DFT-LDA run on TiV₂S₆ in P-31m, no. 162 finished: N(E) within ~0.2 eV of EF = 0.681 states/eV per atom, spin polarisation near the Fermi level = 14.82 %, largest single-site spin moment (m_max) = 0.460 μ_B
WC run on TaMoRu₃Co₃ in P-4m2, no. 115 finished: N(E) within ~0.2 eV of EF = 0.929 states/eV per atom
DFT-LDA run on CoNi₄Cu₃ in P2/m, no. 10 finished: N(E) within ~0.2 eV of EF = 1.179 states/eV per atom, spin polarisation near the Fermi level = -55.15 %, largest single-site spin moment (m_max) = 1.607 μ_B
r2SCAN meta-GGA run on Cu3AuAg2Zn8 in Pm, at 10 GPa (remark: doubtful: the cell's symmetry or starting geometry may have kept it from a lower structure) finished: N(E) within ~0.4 eV of EF = 0.208 states/eV per atom
r2SCAN meta-GGA run on Ba₆NiCu in P-31c, no. 163 finished: cell parameter a = 7.848 Å, lattice constant c = 15.08 Å, mass density = 3.908 g/cc, mean nearest-neighbour distance = 3.132 Å
r²SCAN+D3(BJ) run on C₂H₆Cl₅TaTe in Cmc2₁, no. 36, at 4 GPa finished: average volume per atom = 14.6 A^3/atom; vs measured: C2H6Cl5TaTe (Cmc21) at ambient pressure: volume 17.25 Å³/atom (100 K, diffraction)
r2SCAN meta-GGA run on LaBi in P4/mmm finished: N(E) within ~0.2 eV of EF = 0.393 states/eV per atom, elastic constant C11 = 108.6 GPa, elastic constant C12 = 26.08 GPa, elastic constant C13 = 31.30 GPa, elastic constant C33 = 94.29 GPa, elastic constant C44 = -4.86 GPa
SCAN run on In₂O₃ in P6₃mc, no. 186, at 12 GPa finished: average volume per atom = 11.8 A^3/atom; vs measured: In2O3 (R-3c) at ambient pressure: volume 12.61 Å³/atom (diffraction)